DFT results

crystal	symmetry	case	method	remark	low-frequency dielectric constant	lab value
Zn₂MgSe₃	#156	-	PBEsol	-	9.3	-
MgS (magnesium sulfide)	#136	-	r²SCAN	-	6.1	MgS (rock salt, Fm-3m): static permittivity = 11
Ga3InN4	R3m	-	r2SCAN+D3(BJ)-ATM	doubtful	11.0	-
NaCN (sodium cyanide)	#62	-	r²SCAN	-	2.8	NaCN (Fm-3m): static permittivity = 7.55 (293 K, at 0.1 MHz)
HfScYMgO₆	#146	(0001) biaxial strain, ε = -1.2%	PBEsol	-	16.1	-
8H-silicon carbide	-	+3% strain applied along the [11̄00] axis	r2SCAN+D3(BJ)-ATM	-	10.0	unstrained SiC (6H): static permittivity = 10.2 (20 K, at 1-100 kHz)
B₄PAsSb₂	#38	-	PBEsol	doubtful	11.4	-
CrVO4-type InPO4	Cmcm	-	PBEsol	-	7.8	-
rutile germanium dioxide	#136	+1% strain applied along the [110] axis	r2SCAN+D3(BJ)	-	13.0	unstrained GeO2 (P42/mnm): static permittivity = 14.5 (single crystal, in the basal plane, infrared reflectance)
AuKSe₂O₈	#2	lattice fixed to that of RbAuSe₂O₈	r²SCAN	-	9.0	-
ZnCdMg₄O₆	#164	-	PBEsol	-	14.1	-
NbFr₂SeCl₅	#107	+3% [001] uniaxial strain, lateral dimensions fixed	PBEsol	-	7.6	-
SiO₂ (silica)	#82	-	PBEsol	-	3.7	SiO2 (amorphous, silica glass): static permittivity = 3.8 (298 K)
CsHS (cesium hydrosulfide)	#11	-	r2SCAN+D4	-	6.4	-
Ti₂InTlO₇	#5	-	r²SCAN	-	15.5	-
rhombohedral lanthanum aluminate	#167	-	LDA	-	25.3	static permittivity = 23 (rhombohedral perovskite, 298 K)
CdZn3O4	P-4m2	-	r²SCAN	doubtful	10.5	-
BiRb₂SbO₄	#5	-3% strain applied along the [100] axis	PBEsol	-	11.0	-
AgLaSrS₃	#12	-	r²SCAN	-	16.4	-
CdS (cadmium sulfide)	#136	-	r2SCAN+D4	-	8.4	CdS (wurtzite, P63mc): static permittivity = 10 (300 K)
CuLuO₂	#166	-	PBEsol	-	11.2	-
AuK₃RbICl₂	#6	-	r²SCAN	-	5.6	-
scheelite-type lutetium arsenate	-	-	r2SCAN+D3(BJ)-ATM	-	12.1	-
Ga4P3As	P3m1	-0.5% biaxial strain in the (11-20) plane	PBEsol	doubtful	12.7	-